LDA predicts that AlN (wurtzite), Ca content 16.7% and Ti content 16.7% of cation sites ((0001) film at -2% biaxial strain, one quasi-random Al32Ca8Ti8N48 cell) (remark: not checked against measurements) has a unit-cell dimension a of 3.164 angstrom and a c-axis lattice parameter of 5.142 angstrom.

GGA-PBEsol gives wurtzite AlN with B on 8.33% of the cation sites, with the dopants filling whole columns along c (stress-free, Al44B4N48 cell) (remark: not checked against measurements) a unit-cell dimension a of 3.071 angstrom and a c-axis lattice parameter of 4.905 angstrom.

r²SCAN+rVV10 predicts that polar orthorhombic (Pca21) Hf0.5Zr0.5O2 with uncompensated vacancies on 3.12% of the O sites ((001) film at +2% biaxial strain, one quasi-random Hf16Zr16O62 cell) (remark: not checked against measurements) has a unit-cell dimension a of 5.352 angstrom, a unit-cell dimension along the b axis of 5.142 angstrom and a c-axis lattice parameter of 4.981 angstrom.

r²SCAN+rVV10 gives polar orthorhombic (Pca21) Hf0.5Zr0.5O2 with Zn on 9.38% of the cation sites and compensating vacancies on 4.69% of the O sites (stress-free, one quasi-random Zr15Hf14Zn3O61 cell) (remark: not checked against measurements) a unit-cell dimension a of 5.206 angstrom, a unit-cell dimension along the b axis of 5.041 angstrom and a c-axis lattice parameter of 5.073 angstrom.

r²SCAN+rVV10 predicts that Be-substituted polar orthorhombic HfO2 with Be on 3.12% of cation sites and 1.56% of the O sites vacant to compensate it ((001) film at -2% biaxial strain, one quasi-random Hf31BeO63 cell) (remark: not checked against measurements) has a unit-cell dimension a of 5.127 angstrom, a unit-cell dimension along the b axis of 4.932 angstrom and a c-axis lattice parameter of 5.101 angstrom.

HSE predicts that the wurtzite polymorph of Zn0.67Mg0.33O missing 4.17% of its lattice oxygen with the resulting vacancies uncompensated (stress-free, one quasi-random Zn32Mg16O46 cell) (remark: not checked against measurements) has a unit-cell dimension a of 3.240 angstrom and a c-axis lattice parameter of 5.146 angstrom.

r²SCAN predicts that polar orthorhombic (Pca21) HfO2 ((001) film at 0% biaxial strain) (remark: not checked against measurements) has a unit-cell dimension a of 5.247 angstrom, a unit-cell dimension along the b axis of 5.030 angstrom and a c-axis lattice parameter of 5.059 angstrom.

LDA gives Sc-substituted polar orthorhombic ZrO2 with Sc on 6.25% of cation sites and 1.56% of the O sites vacant to compensate it ((001) film at -2% biaxial strain, one quasi-random Zr30Sc2O63 cell) (remark: not checked against measurements) a unit-cell dimension a of 5.097 angstrom, a unit-cell dimension along the b axis of 4.915 angstrom and a c-axis lattice parameter of 5.115 angstrom.

GGA-PBEsol gives rock-salt GaN co-doped with 16.7 at.% Ca and 16.7 at.% Hf (cation basis) (stress-free, one quasi-random Ga32Ca8Hf8N48 cell) (remark: not checked against measurements) a unit-cell dimension a of 4.511 angstrom.

r²SCAN+rVV10 predicts that the anatase phase of TiO2 ((001) film at -0.5% biaxial strain, space group I41/amd, the ideal anatase cell's axes a ≤ b) (remark: not checked against measurements) has a length of lattice vector a of 3.756 angstrom, a length of lattice vector b of 3.756 angstrom, a c-axis lattice constant of 9.600 angstrom and a volume per f.u. of 33.86 Å^3.

r²SCAN+rVV10 predicts that Cd-doped zinc-blende ZnO (25% of cations replaced) (stress-free, one quasi-random Zn36Cd12O48 cell) (remark: not checked against measurements) has a unit-cell dimension a of 4.659 angstrom.

r²SCAN gives BAs (F-43m) a length of lattice vector a of 4.786 angstrom. Experimentally, it has a = 4.777 Å.

GGA-PBEsol predicts that Si-substituted perovskite SrTiO3 (1 Si on Ti sites per 4 formula units) (stress-free, space group P4/m, pseudocubic axes a ≤ b ≤ c) (remark: not checked against measurements) has a length of lattice vector a of 3.824 angstrom, a length of lattice vector b of 3.824 angstrom, a c-axis lattice constant of 3.846 angstrom, a volume per f.u. of 56.23 Å^3 and an average bond angle at anions shared by neighboring octahedra of 175.2 deg.

r²SCAN predicts that BiAuCa (P63mc) (remark: without dispersion, so weakly bound layers or chains may lie too far apart) has a length of lattice vector a of 4.806 angstrom and a c-axis lattice parameter of 7.858 angstrom.

GGA-PBEsol gives Sc-substituted wurtzite GaN (25% of all cation sites) with substitution limited to every second c-plane cation layer (stress-free, Ga36Sc12N48 cell) a unit-cell dimension a of 3.264 angstrom and a c-axis lattice parameter of 5.222 angstrom.

GGA-PBEsol gives Ag2CaGe2 (I4/mmm) a length of lattice vector a of 4.2915 angstrom and a c-axis lattice parameter of 10.7717 angstrom. Experimentally, it has a = 4.33, c = 10.93 Å (ThCr2Si2 type).

LDA gives Sr-substituted polar orthorhombic HfO2 with Sr on 6.25% of cation sites and 3.12% of the O sites vacant to compensate it ((001) film at 0% biaxial strain, one quasi-random Hf30Sr2O62 cell) (remark: not checked against measurements) a unit-cell dimension a of 5.206 angstrom, a unit-cell dimension along the b axis of 4.981 angstrom and a c-axis lattice parameter of 5.046 angstrom.

LDA gives rutile TiO2 ((100) film strained 50% of the way to the lattice of RuO2, space group Pnn2, the ideal rutile cell's axes) (remark: not checked against measurements) a length of lattice vector a of 4.526 angstrom, a length of lattice vector b of 4.491 angstrom, a c-axis lattice constant of 2.998 angstrom and a volume per f.u. of 30.47 Å^3.

r²SCAN+rVV10 predicts that polar orthorhombic (Pca21) Hf0.5Zr0.5O2 with Y on 6.25% of the cation sites, Sc on 6.25% of the cation sites and compensating vacancies on 3.12% of the O sites (stress-free, one quasi-random Hf14Zr14Y2Sc2O62 cell) (remark: not checked against measurements; the polar phase is strongly distorted) has a unit-cell dimension a of 5.204 angstrom, a unit-cell dimension along the b axis of 5.078 angstrom and a c-axis lattice parameter of 5.099 angstrom.

RPBE predicts that Au3Cu (Pm-3m) has a length of lattice vector a of 4.087 angstrom. Measurements on it find a = 4.088 Å (diffraction).

HSE predicts that Hf0.5Zr0.5O2 in the polar orthorhombic Pca2_1 structure with La replacing 6.25% and Si replacing 3.12% of the cations, charge-balanced by vacancies on 1.56% of the O sites (stress-free, one quasi-random Zr15Hf14La2SiO63 cell) (remark: not checked against measurements) has a unit-cell dimension a of 5.281 angstrom, a unit-cell dimension along the b axis of 5.082 angstrom and a c-axis lattice parameter of 5.140 angstrom.

GGA-PBEsol gives La-doped layered hexagonal AlN (16.7% of cation sites, layers held flat) (clamped to the wurtzite phase's (0001) plane at -2% biaxial strain, one quasi-random Al40La8N48 cell) (remark: not checked against measurements) a unit-cell dimension a of 3.185 angstrom and a c-axis lattice parameter of 5.496 angstrom.

r²SCAN+rVV10 gives In-doped layered hexagonal Al0.67Sc0.33N (2.08% of cation sites, layers held flat) (stress-free, one quasi-random Al31Sc16InN48 cell) (remark: not checked against measurements) a unit-cell dimension a of 3.439 angstrom and a c-axis lattice parameter of 4.293 angstrom.

r²SCAN predicts that polar orthorhombic (Pca21) HfO2 with Ce on 6.25% of the cation sites ((111) film at -3% biaxial strain, one quasi-random Hf30Ce2O64 cell) (remark: not checked against measurements) has a unit-cell dimension a of 5.192 angstrom, a unit-cell dimension along the b axis of 5.012 angstrom and a c-axis lattice parameter of 5.053 angstrom.

r²SCAN gives SnP (I4mm) a length of lattice vector a of 3.8349 angstrom and a c-axis lattice parameter of 6.0861 angstrom. In experiments on it, a = 3.831, c = 5.963 Å (GeP type, tetragonal, high-pressure phase quenched to ambient, powder X-ray diffraction).

LDA gives NaCl-type AlN with Zr on 18.8% of cation sites, compensated by 6.25% cation-site vacancies (stress-free, one quasi-random Al36Zr9N48 cell) (remark: not checked against measurements) a unit-cell dimension a of 4.157 angstrom.

r²SCAN+rVV10 gives In-substituted polar orthorhombic HfO2 with In on 6.25% of cation sites and 1.56% of the O sites vacant to compensate it ((001) film at -2% biaxial strain, one quasi-random Hf30In2O63 cell) (remark: not checked against measurements) a unit-cell dimension a of 5.127 angstrom, a unit-cell dimension along the b axis of 4.928 angstrom and a c-axis lattice parameter of 5.131 angstrom.

HSE predicts that Gd/Nb co-substituted Pca2₁ ZrO2 (Gd on 3.12% of cation sites, Nb on 3.12% of cation sites) (stress-free, one quasi-random Zr30GdNbO64 cell) (remark: not checked against measurements) has a unit-cell dimension a of 5.277 angstrom, a unit-cell dimension along the b axis of 5.064 angstrom and a c-axis lattice parameter of 5.091 angstrom.

r²SCAN+rVV10 predicts that GaN (wurtzite), Ca content 25% and Sn content 25% of cation sites (stress-free, one quasi-random Ga24Ca12Sn12N48 cell) (remark: not checked against measurements) has a unit-cell dimension a of 3.414 angstrom and a c-axis lattice parameter of 5.417 angstrom.

r²SCAN gives Nd-doped zinc-blende GaN (4.17% of cations replaced) (stress-free, one quasi-random Ga46Nd2N48 cell) (remark: not checked against measurements) a unit-cell dimension a of 4.539 angstrom.

LDA predicts that rocksalt MgO with 1 Mg replaced by Be in a supercell of 16 formula units ((111) film clamped to the lattice of NbN, space group Cm, pseudocubic axes a ≤ b ≤ c) (remark: not checked against measurements) has a length of lattice vector a of 4.259 angstrom, a length of lattice vector b of 4.270 angstrom, a c-axis lattice constant of 4.270 angstrom, a volume per f.u. of 19.36 Å^3 and a max(abs(α − 90°), abs(β − 90°), abs(γ − 90°)) of 2.7 deg.

GGA-PBEsol gives cubic rock salt Al0.75Sc0.25N:O (O on 6.25% of anion sites) with compensating cation vacancies on 2.08% of cation sites (stress-free, one quasi-random Al35Sc12N45O3 cell) (remark: not checked against measurements) a unit-cell dimension a of 4.168 angstrom.